Calculated properties

| Formula | Symmetry | Method | Remark | Formation energy [eV/atom] | lab value |
|---|---|---|---|---|---|
| CsCl-type TiFe | - | r²SCAN+rVV10 | doubtful: it includes the strain energy of another functional's geometry | -0.25 | formation enthalpy -0.233 eV per atom (at 298 K, by solution calorimetry) |
| Au2SiP2 | Cmcm | DFT (PBEsol) | - | 0.12 | - |